Calculated properties

Compound, Space group, System, Method, Atomic volume [Å3/atom], observed
Cd2Zn3S4Se, I-4m2, -, HSE06 hybrid DFT, 22.6, -
AgCuGa2, Pmm2, -, PET-OMAD-S (machine-learned potential), 15.2, -
PbMgSSe, P-4m2, -, r2SCAN meta-GGA, 30.5, -
ordered Si2.5Ge0.5P4, Cc, -, r2SCAN meta-GGA, 20.7, -
RbTaSI3Cl, P1, -, DFT (PBEsol), 35.5, -
KSe, P-6m2, -, DFT (PBEsol), 33.2, -
HfNbAg, P4/nmm, -, mBEEF, 18.4, -
Au3In, Pmmn, -, r²SCAN+SOC, 18.2, volume = 17.98 Å³/atom (diffraction)
Ag2AlInO4, C2/m, -, PET-OMAD-S (machine-learned potential), 12.8, -
Cu2TiTe3, Imm2, -, HSE06 hybrid DFT, 27.6, Cu2TiTe3 (C2/m): volume = 22.98 Å³/atom (diffraction)
CdZnSeTe, P3m1, -, r2SCAN meta-GGA, 28.7, -
Y2Au3Si, R-3m, -, r²SCAN+SOC, 19.7, -
α-Ti, P63/mmc, -1% uniaxial strain along [11-20], MACE-MPA-0 (machine-learned potential), 17.2, unstrained Ti (P63/mmc): volume = 17.66 Å³/atom (diffraction)
ScAu2Zn, P4/mmm, -, OFR2, 17.2, -
TiPdAl, P-62m, -, HSE06 hybrid DFT, 15.5, -
PbMg4Te3Se2, C2/m, -, PET-OMAD-S (machine-learned potential), 25.0, -